Calculated properties

When Au2BeSiTe4 [I-42m] is calculated with mBEEF, the electronic density of states near the Fermi level (within about 0.2 eV) is 0.035 states/eV per atom.
When LiZrRhSn [F-43m] is calculated with DFT-PBEsol, the minimum optical phonon frequency ω_min at the Γ point (imaginary modes negative) is 173.1 cm⁻¹, the orientationally averaged electronic relative permittivity εr,∞ is 17.98, the n∞ (orientational average) is 4.241 and the birefringence Δn (ne − no) is 0.000.
When Cu2HgSiSeS2Te [Cm] (+3% uniaxial strain along [001]) is calculated with r2SCAN+D3(BJ)+SOC, the calculated electronic band gap is 0.51 eV.
When AsOI [P-1] is calculated with DFT (LDA) (remark: doubtful: it includes the strain energy of another functional's geometry), the formation energy is -0.93 eV per atom.
When Mg2AsN3 [Cmc21] is calculated with DFT-PBEsol, the photon energy at which the absorption coefficient reaches 10 μm⁻¹ is 3.950 eV, the R(589 nm) is 16.68 %, the index of refraction at 589 nm is 2.381, the 589 nm extinction coefficient is 0.000, the index of refraction at 193 nm is 2.193 and the 193 nm extinction coefficient is 1.352.
When the manganese iron gallium oxide Mn6FeGaO2 [Fm-3m] is calculated with hybrid DFT (HSE06) (remark: doubtful: it includes the strain energy of another functional's geometry), the formation energy is -0.38 eV per atom.
When CoPdAu2In [P3m1] is calculated with DFT (r2SCAN), the magnetic moment per atom is 0.00 Bohr magnetons per atom.
When the hafnium nitride Hf4N3 [C2/m] is calculated with hybrid DFT (HSE06), the minimum optical phonon frequency ω_min at the Γ point (imaginary modes negative) is 120.0 cm⁻¹.
We ran vdW-DF2 on the zirconium platinum silicide Zr4PtSi4 [C2/m] and found that its calculated electronic band gap is 0.00 eV.
We ran DD-PBE0 on C7H3ClN2O2 [P-1] (at 3 GPa) and found that its calculated electronic band gap is 4.68 eV.
When the zinc oxide ZnO [P3m1] (+2.4% uniaxial deformation along [11-20]) is calculated with DFT (LDA), the harmonic mean of the directional hole effective masses is 0.443 m₀. In experiments on unstrained ZnO (P63mc), the hole mass is 0.59 m_e (overall value).
When the cesium cobalt chloride CsCoCl3 [P63/mmc] is calculated with DFT (LDA), the electronic density of states near the Fermi level (within about 0.2 eV) is 0.960 states/eV per atom, the spin polarization ratio near the Fermi energy is -99.87 % and the maximum local spin moment is 2.413 μB. In experiments on CsCoCl3 (P63/mmc), the ordered moment is 3.11 μB (single crystal, for Co, neutron diffraction).